Calculated properties

Crystal  Symmetry  Case  Method  Remark  Result  experimental value
monoclinic As4 Ca1 Gd2 Th1  P2/c, #13  temperature: 300  Boltzmann equation in PET-OMat, on a structure that the potential relaxed and DFT didn't  -  average lattice thermal conductivity at room temperature from the Boltzmann transport equation with a machine-learned potential 5.97 W/m·K; highest principal lattice thermal conductivity at room temperature from the Peierls–Boltzmann equation with a machine-learned force field 6.29 W/m·K; lattice thermal conductivity along the least conductive direction at room temperature (BTE, machine-learned potential) 5.41 W/m·K; κL,max/κL,min at room temperature (MLIP, BTE) 1.16; Tr(κL)/3 of the isotope-pure crystal at room temperature from the phonon Boltzmann equation with an ML interatomic potential 6.02 W/m·K; phonon ⟨Γ/ω⟩ at room temperature (MLIP, BTE) 0.62 %  -
tetragonal Al1 Nb1 O4  I4_1md, #109  temperature: 300  Boltzmann equation in PET-MAD, on a structure that the potential relaxed and DFT didn't  -  average lattice thermal conductivity at room temperature from the Boltzmann transport equation with a machine-learned potential 6.01 W/m·K; highest principal lattice thermal conductivity at room temperature from the Peierls–Boltzmann equation with a machine-learned force field 6.04 W/m·K; lattice thermal conductivity along the least conductive direction at room temperature (BTE, machine-learned potential) 6.00 W/m·K; κL,max/κL,min at room temperature (MLIP, BTE) 1.01; Tr(κL)/3 of the isotope-pure crystal at room temperature from the phonon Boltzmann equation with an ML interatomic potential 6.01 W/m·K; phonon ⟨Γ/ω⟩ at room temperature (MLIP, BTE) 3.44 %  Al1 Nb1 O4 (C2/m): thermal conductivity = 2 W/(m K) (polycrystal, 90.6% dense, 298 K, laser flash with DSC heat capacity)
IrSiP  Pmn21  temperature: 300  Boltzmann equation in PET-MAD, on a structure that the potential relaxed and DFT didn't  -  average lattice thermal conductivity at room temperature from the Boltzmann transport equation with a machine-learned potential 35.12 W/m·K; highest principal lattice thermal conductivity at room temperature from the Peierls–Boltzmann equation with a machine-learned force field 39.11 W/m·K; lattice thermal conductivity along the least conductive direction at room temperature (BTE, machine-learned potential) 32.55 W/m·K; κL,max/κL,min at room temperature (MLIP, BTE) 1.20; Tr(κL)/3 of the isotope-pure crystal at room temperature from the phonon Boltzmann equation with an ML interatomic potential 35.55 W/m·K; phonon ⟨Γ/ω⟩ at room temperature (MLIP, BTE) 0.49 %  -
rhombohedral Al1 As1 Se1 Zn1  R3m, #160  temperature: 300, grain: 20  Boltzmann equation in PET-MAD, on a structure that the potential relaxed and DFT didn't  -  average lattice thermal conductivity at room temperature from the Boltzmann transport equation with a machine-learned potential 18.52 W/m·K; highest principal lattice thermal conductivity at room temperature from the Peierls–Boltzmann equation with a machine-learned force field 19.26 W/m·K; lattice thermal conductivity along the least conductive direction at room temperature (BTE, machine-learned potential) 17.04 W/m·K; κL,max/κL,min at room temperature (MLIP, BTE) 1.13; Tr(κL)/3 of the isotope-pure crystal at room temperature from the phonon Boltzmann equation with an ML interatomic potential 19.26 W/m·K; phonon ⟨Γ/ω⟩ at room temperature (MLIP, BTE) 0.72 %  -
tetragonal Co2 Sn1 Te1 Zr2  P-4m2, #115  temperature: 300  Boltzmann equation in PET-MAD, on a structure that the potential relaxed and DFT didn't  -  average lattice thermal conductivity at room temperature from the Boltzmann transport equation with a machine-learned potential 15.90 W/m·K; highest principal lattice thermal conductivity at room temperature from the Peierls–Boltzmann equation with a machine-learned force field 16.08 W/m·K; lattice thermal conductivity along the least conductive direction at room temperature (BTE, machine-learned potential) 15.81 W/m·K; κL,max/κL,min at room temperature (MLIP, BTE) 1.02; Tr(κL)/3 of the isotope-pure crystal at room temperature from the phonon Boltzmann equation with an ML interatomic potential 16.78 W/m·K; phonon ⟨Γ/ω⟩ at room temperature (MLIP, BTE) 0.62 %  -
rhombohedral Ba1 Mg2 O8 V2  R-3, #148  temperature: 300  Boltzmann equation in PET-MAD, on a structure that the potential relaxed and DFT didn't  -  average lattice thermal conductivity at room temperature from the Boltzmann transport equation with a machine-learned potential 3.32 W/m·K; highest principal lattice thermal conductivity at room temperature from the Peierls–Boltzmann equation with a machine-learned force field 4.02 W/m·K; lattice thermal conductivity along the least conductive direction at room temperature (BTE, machine-learned potential) 1.92 W/m·K; κL,max/κL,min at room temperature (MLIP, BTE) 2.09; Tr(κL)/3 of the isotope-pure crystal at room temperature from the phonon Boltzmann equation with an ML interatomic potential 3.34 W/m·K; phonon ⟨Γ/ω⟩ at room temperature (MLIP, BTE) 2.25 %  -
tetragonal Cu1 O1  P4_2/m, #84  temperature: 300, grain: 50  Boltzmann equation in PET-OMat, on a structure that the potential relaxed and DFT didn't  without scattering by spins  average lattice thermal conductivity at room temperature from the Boltzmann transport equation with a machine-learned potential 9.38 W/m·K; highest principal lattice thermal conductivity at room temperature from the Peierls–Boltzmann equation with a machine-learned force field 9.45 W/m·K; lattice thermal conductivity along the least conductive direction at room temperature (BTE, machine-learned potential) 9.25 W/m·K; κL,max/κL,min at room temperature (MLIP, BTE) 1.02; Tr(κL)/3 of the isotope-pure crystal at room temperature from the phonon Boltzmann equation with an ML interatomic potential 9.49 W/m·K; BTE-calculated a-axis lattice thermal conductivity κL at room temperature using a machine learning potential (MLP) 9.45 W/m·K  Cu1 O1 (C2/c): thermal conductivity = 17.7 W/(m K) (ceramic, 310.9 K), thermal conductivity = 13.5 W/(m K) (298 K)
PtIr2TeSe5  Pnma  temperature: 300  Boltzmann equation in PET-MAD, on a structure that the potential relaxed and DFT didn't  -  average lattice thermal conductivity at room temperature from the Boltzmann transport equation with a machine-learned potential 12.08 W/m·K; Tr(κL)/3 of the isotope-pure crystal at room temperature from the phonon Boltzmann equation with an ML interatomic potential 12.43 W/m·K; phonon ⟨Γ/ω⟩ at room temperature (MLIP, BTE) 0.36 %; ratio of coherences' conductivity κC to total lattice thermal conductivity at room temperature (Boltzmann equation, machine-learned force field) 1.39 %; fractional four-phonon scattering rate Γ4/Γ_tot of heat-carrying phonons at room temperature from the Boltzmann transport equation (BTE) using an ML interatomic potential 3.8 %; mean free path above which phonons carry half of the heat at room temperature (Boltzmann transport, machine-learned potential) 67.8 nm  -
tetragonal Cl1 F3 Mn2  P4/m, #83  temperature: 300  Boltzmann equation in PET-OMat, on a structure that the potential relaxed and DFT didn't  -  average lattice thermal conductivity at room temperature from the Boltzmann transport equation with a machine-learned potential 2.66 W/m·K; highest principal lattice thermal conductivity at room temperature from the Peierls–Boltzmann equation with a machine-learned force field 5.10 W/m·K; lattice thermal conductivity along the least conductive direction at room temperature (BTE, machine-learned potential) 1.44 W/m·K; κL,max/κL,min at room temperature (MLIP, BTE) 3.56; Tr(κL)/3 of the isotope-pure crystal at room temperature from the phonon Boltzmann equation with an ML interatomic potential 2.66 W/m·K; phonon ⟨Γ/ω⟩ at room temperature (MLIP, BTE) 3.88 %  -
YScB2O6  R-3  temperature: 300  Boltzmann equation in PET-MAD, on a structure that the potential relaxed and DFT didn't  -  average lattice thermal conductivity at room temperature from the Boltzmann transport equation with a machine-learned potential 8.11 W/m·K; highest principal lattice thermal conductivity at room temperature from the Peierls–Boltzmann equation with a machine-learned force field 8.61 W/m·K; lattice thermal conductivity along the least conductive direction at room temperature (BTE, machine-learned potential) 7.86 W/m·K; κL,max/κL,min at room temperature (MLIP, BTE) 1.09; Tr(κL)/3 of the isotope-pure crystal at room temperature from the phonon Boltzmann equation with an ML interatomic potential 8.19 W/m·K; phonon ⟨Γ/ω⟩ at room temperature (MLIP, BTE) 1.85 %  -
cubic As1 S3 Tl3  P2_13, #198  temperature: 300  Boltzmann equation in PET-MAD, on a structure that the potential relaxed and DFT didn't  -  average lattice thermal conductivity at room temperature from the Boltzmann transport equation with a machine-learned potential 0.32 W/m·K; highest principal lattice thermal conductivity at room temperature from the Peierls–Boltzmann equation with a machine-learned force field 0.32 W/m·K; lattice thermal conductivity along the least conductive direction at room temperature (BTE, machine-learned potential) 0.32 W/m·K; κL,max/κL,min at room temperature (MLIP, BTE) 1.00; Tr(κL)/3 of the isotope-pure crystal at room temperature from the phonon Boltzmann equation with an ML interatomic potential 0.32 W/m·K; phonon ⟨Γ/ω⟩ at room temperature (MLIP, BTE) 7.69 %  -
cubic Mg1 O1  Fm-3m, #225  temperature: 300  Boltzmann equation in PET-MAD, on a structure that the potential relaxed and DFT didn't  -  average lattice thermal conductivity at room temperature from the Boltzmann transport equation with a machine-learned potential 54.26 W/m·K; highest principal lattice thermal conductivity at room temperature from the Peierls–Boltzmann equation with a machine-learned force field 54.26 W/m·K; lattice thermal conductivity along the least conductive direction at room temperature (BTE, machine-learned potential) 54.26 W/m·K; κL,max/κL,min at room temperature (MLIP, BTE) 1.00; Tr(κL)/3 of the isotope-pure crystal at room temperature from the phonon Boltzmann equation with an ML interatomic potential 63.12 W/m·K; phonon ⟨Γ/ω⟩ at room temperature (MLIP, BTE) 0.71 %  thermal conductivity = 40 W/(m K) (298 K)
tetragonal S4 W1 Zn1  I-4, #82  temperature: 300  Boltzmann equation in PET-MAD, on a structure that the potential relaxed and DFT didn't  -  average lattice thermal conductivity at room temperature from the Boltzmann transport equation with a machine-learned potential 1.80 W/m·K; highest principal lattice thermal conductivity at room temperature from the Peierls–Boltzmann equation with a machine-learned force field 2.21 W/m·K; lattice thermal conductivity along the least conductive direction at room temperature (BTE, machine-learned potential) 1.60 W/m·K; κL,max/κL,min at room temperature (MLIP, BTE) 1.38; Tr(κL)/3 of the isotope-pure crystal at room temperature from the phonon Boltzmann equation with an ML interatomic potential 1.81 W/m·K; phonon ⟨Γ/ω⟩ at room temperature (MLIP, BTE) 3.26 %  -
triclinic Ca1 Ga2 O10 Pb1 Sc2 Sr2  P1, #1  temperature: 300  Boltzmann equation in PET-MAD, on a structure that the potential relaxed and DFT didn't  -  average lattice thermal conductivity at room temperature from the Boltzmann transport equation with a machine-learned potential 1.48 W/m·K; highest principal lattice thermal conductivity at room temperature from the Peierls–Boltzmann equation with a machine-learned force field 1.58 W/m·K; lattice thermal conductivity along the least conductive direction at room temperature (BTE, machine-learned potential) 1.32 W/m·K; κL,max/κL,min at room temperature (MLIP, BTE) 1.19; Tr(κL)/3 of the isotope-pure crystal at room temperature from the phonon Boltzmann equation with an ML interatomic potential 1.48 W/m·K; phonon ⟨Γ/ω⟩ at room temperature (MLIP, BTE) 4.98 %  -
monoclinic Cs1 Ga1 Te2  C2/c, #15  temperature: 300  Boltzmann equation in PET-MAD, on a structure that the potential relaxed and DFT didn't  -  average lattice thermal conductivity at room temperature from the Boltzmann transport equation with a machine-learned potential 0.41 W/m·K; highest principal lattice thermal conductivity at room temperature from the Peierls–Boltzmann equation with a machine-learned force field 0.50 W/m·K; lattice thermal conductivity along the least conductive direction at room temperature (BTE, machine-learned potential) 0.23 W/m·K; κL,max/κL,min at room temperature (MLIP, BTE) 2.19; Tr(κL)/3 of the isotope-pure crystal at room temperature from the phonon Boltzmann equation with an ML interatomic potential 0.41 W/m·K; phonon ⟨Γ/ω⟩ at room temperature (MLIP, BTE) 3.55 %  -
orthorhombic La1 S1 Se1  Pnma, #62  temperature: 300  Boltzmann equation in PET-MAD, on a structure that the potential relaxed and DFT didn't  -  average lattice thermal conductivity at room temperature from the Boltzmann transport equation with a machine-learned potential 1.83 W/m·K; highest principal lattice thermal conductivity at room temperature from the Peierls–Boltzmann equation with a machine-learned force field 1.98 W/m·K; lattice thermal conductivity along the least conductive direction at room temperature (BTE, machine-learned potential) 1.53 W/m·K; κL,max/κL,min at room temperature (MLIP, BTE) 1.29; Tr(κL)/3 of the isotope-pure crystal at room temperature from the phonon Boltzmann equation with an ML interatomic potential 1.84 W/m·K; phonon ⟨Γ/ω⟩ at room temperature (MLIP, BTE) 2.00 %  -